First-principles data

We ran r2SCAN meta-GGA on ScYTi₂O₆ [R32] (pressurized to 4.5 GPa) and found that its D(E) averaged from about 0.2 eV below to about 0.2 eV above E_F is 0.230 states/eV per atom, its near-E_F spin polarization is 97.35 % and its max. atomic spin moment m_s is 0.792 μ_B.

We ran DFT (PBE) on AgSbTe2 [R-3m] and found that its D(E) averaged from about 0.2 eV below to about 0.2 eV above E_F is 0.231 states/eV per atom and its energy per atom referenced to the P4/mmm structure is -56.91 meV per atom.

When cubic SrRuO₃ is calculated with TPSS, the D(E) averaged from about 0.2 eV below to about 0.2 eV above E_F is 0.327 states/eV per atom, the near-E_F spin polarization is -31.65 % and the max. atomic spin moment m_s is 1.380 μ_B. Experimentally, SrRuO3 (Pnma) has an ordered moment of 1.4 μB (for Ru, neutron powder diffraction).

When Ta2NbSi6 [C222] is calculated with DFT (PBEsol), the D(E) averaged from about 0.2 eV below to about 0.2 eV above E_F is 0.349 states/eV per atom.

We ran AM05 on 4H-Cu and found that its D(E) averaged from about 0.2 eV below to about 0.2 eV above E_F is 0.304 states/eV per atom and its average v_F is 10.43 10⁵ m/s.

When 1T-NbSe₂ [P3̄m1] ((0001) plane strained biaxially by -1.5%) is calculated with r²SCAN+rVV10, the D(E) averaged from about 0.2 eV below to about 0.2 eV above E_F is 0.546 states/eV per atom, the average v_F is 5.013 10⁵ m/s, the strain energy is 5.024 meV per atom and the mean biaxial stress (tension positive) is -2.341 GPa.

When CuAuSn [I4/mmm] ((110) plane strained biaxially by -4.5%) is calculated with DFT (PBE), the D(E) averaged from about 0.2 eV below to about 0.2 eV above E_F is 0.336 states/eV per atom, the strain energy is 31.95 meV per atom and the mean biaxial stress (tension positive) is -5.326 GPa.

When ordered Si₀.₅Sn₀.₅ [Pm3̄m] is calculated with SCAN, the D(E) averaged from about 0.2 eV below to about 0.2 eV above E_F is 0.519 states/eV per atom and the average v_F is 13.93 10⁵ m/s.

We ran DFT (PBE) on hcp Os (pressurized to 5 GPa) and found that its D(E) averaged from about 0.2 eV below to about 0.2 eV above E_F is 0.581 states/eV per atom and its average v_F is 8.108 10⁵ m/s.

When TiTaSiGe [Pmmm] (-2% biaxial strain in the (001) plane) is calculated with DFT (PBE), the D(E) averaged from about 0.2 eV below to about 0.2 eV above E_F is 0.485 states/eV per atom, the strain energy is 7.355 meV per atom and the mean biaxial stress (tension positive) is -3.597 GPa.

We ran DFT-LDA on WHfC₂ [R3̄m] and found that its D(E) averaged from about 0.2 eV below to about 0.2 eV above E_F is 0.273 states/eV per atom and its average v_F is 6.308 10⁵ m/s.

When CsCl-type InRh [Pm3̄m] is calculated with revTPSS, the D(E) averaged from about 0.2 eV below to about 0.2 eV above E_F is 0.545 states/eV per atom and the average v_F is 4.095 10⁵ m/s.

When bcc Fe [Im3̄m] is calculated with DFT (PBE), the D(E) averaged from about 0.2 eV below to about 0.2 eV above E_F is 0.970 states/eV per atom, the average v_F is 3.932 10⁵ m/s, the near-E_F spin polarization is 45.84 %, the single-crystal elastic constant C11 is 279.7 GPa, the single-crystal elastic constant C12 is 149.5 GPa and the single-crystal elastic constant C44 is 98.75 GPa. In the lab, Fe (Im-3m) shows a C11 of 237 GPa (bcc, 250 K), a C12 of 141 GPa (α, bcc, single crystal, 298 K) and a C44 of 116 GPa (α, 298 K).

We ran rSCAN on Hf₃C₂ [P6₃/mmc] (pressurized to 6 GPa) and found that its D(E) averaged from about 0.2 eV below to about 0.2 eV above E_F is 0.230 states/eV per atom.

When InGaNAs [P3m1] is calculated with SCAN, the D(E) averaged from about 0.2 eV below to about 0.2 eV above E_F is 0.088 states/eV per atom.

We ran r2SCAN meta-GGA on Sn₃Si₂C [I4̄m2] and found that its D(E) averaged from about 0.2 eV below to about 0.2 eV above E_F is 0.053 states/eV per atom.